Compound & Space group & System & Method & Remark & Result & measured \\
\hline
Sn2S3Se & P3m1 & - & DFT (LDA) & doubtful: it includes the strain energy of another functional's geometry & formation energy -0.5 eV/atom & - \\
FeNi2O4 & Fd-3m & +1.6% biaxial strain in the (001) plane, other dimensions held & DFT (PBEsol) & doubtful & density of states within about 0.4 eV of the Fermi level 0.858 states/eV per atom & - \\
Zn5S2Se2Te & I-4m2 & - & DFT (PBEsol) & doubtful & mean electronic relative permittivity 7.403; long-wavelength refractive index (mean over directions) 2.721 & - \\
PdLi2O2 & Immm & - & DFT (PBE) & - & lattice constant a 3.025 Å; lattice constant b 3.796 Å; lattice constant c 9.255 Å; density 4.760 g/cm³; mean distance to the nearest neighbour 1.971 Å & a = 2.975, b = 3.74, c = 9.354 Å (diffraction, on the paper's own axes), density = 4.85 g/cm³ (Li2CuO2 type, single crystal, X-ray density, single-crystal X-ray diffraction) \\
BiPO4 & Cmcm & - & DFT (LDA) & - & hole mass (harmonic mean over directions) 0.729 m_e & - \\
TaZrGe2 & P4/mmm & - & MACE-MPA-0 (machine-learned potential) & - & volume 19 Å³/atom & - \\
CaMgF4 & Cmc21 & at 8 GPa & PET-OMat-S+D3(BJ) (machine-learned potential) & - & volume 11 Å³/atom & - \\
bcc In & - & - & DFT (r2SCAN) & - & density of states within about 0.2 eV of the Fermi level 0.459 states/eV per atom; mean Fermi velocity 15.46 10⁵ m/s; elastic constant C11 37.71 GPa; elastic constant C12 43.91 GPa; elastic constant C44 6.11 GPa & - \\
Co3Ni2Cu3Al8 & Pmm2 & at 10 GPa & DFT (LDA) & doubtful: the smearing may have much effect on the result & largest spin moment on one atom 0.001 μB & - \\
MnP-type FeAs & Pnma & -1.5% biaxial strain in the (100) plane & DFT (PBE) & - & magnetic moment 0.0 μB/atom & - \\
Al2PAs & R3m & - & DFT (PBE) & - & electron effective mass 0.32 m_e & - \\
Li4PCl & R-3m & +2% biaxial strain in the (0001) plane & GW (G0W0@PBE) & - & calculated band gap 1.9 eV & - \\
Zr2SrBaO6 & Amm2 & +0.5% biaxial strain in the (001) plane & DFT (PBEsol) & - & lattice constant a 8.359 Å; lattice constant b 5.913 Å; lattice constant c 5.876 Å; density 5.757 g/cm³; mean distance to the nearest neighbour 2.218 Å; shortest distance from Zr to its first shell of neighbours 2.065 Å & - \\
Si2GeSn & Pmm2 & - & DFT (PBE) & - & density of states within about 0.2 eV of the Fermi level 0.099 states/eV per atom & - \\
GaInN2 & Pmn2_1 & -1% biaxial strain in the (001) plane & PET-OMat-S (machine-learned potential) & - & energy relative to the unstrained cell 2.705 meV/atom; mean in-plane stress, positive in tension -3.205 GPa & - \\
GaInSeTe & Ima2 & - & DFT (PBEsol) & - & formation energy -0.3 eV/atom & - \\
cubic K3Sb & Fm-3m & at 1 GPa & DFT (PBE) & without LO-TO splitting & highest zone-center phonon 120 cm-1 & - \\
SiGe & P6_3/mmc & - & DFT (PBEsol) & - & mean Fermi velocity 11.72 10⁵ m/s; energy relative to the Pmna structure 260.3 meV/atom & - \\
HfSi5N8 & Pm & - & vdW-DF-cx & - & calculated smallest direct gap 3.045 eV & - \\
WMoSe4 & Pmma & - & r²SCAN+rVV10 & - & electron effective mass 0.66 m_e & - \\
PbCl2 & Fm-3m & +1.5% uniaxial strain along [110] & DFT (PBE) & - & energy relative to the unstrained cell 0.424 meV/atom; uniaxial stress, positive in tension 0.350 GPa & - \\
ZnSnO2 & P4mm & - & PBE+D3(BJ) & - & volume 17 Å³/atom & - \\
Ga10NiNd3 & Pmmm & - & DFT (PBE) & - & lattice constant a 4.259 Å; lattice constant b 4.288 Å; lattice constant c 15.37 Å & - \\
Cd2RbAsTe & I-4m2 & - & DFT (PBE) & - & density 4.415 g/cm³; mean distance to the nearest neighbour 2.892 Å; lattice constant a 4.920 Å; lattice constant c 15.94 Å; mean distance from the Te site to its 2 nearest neighbours 2.825 Å & - \\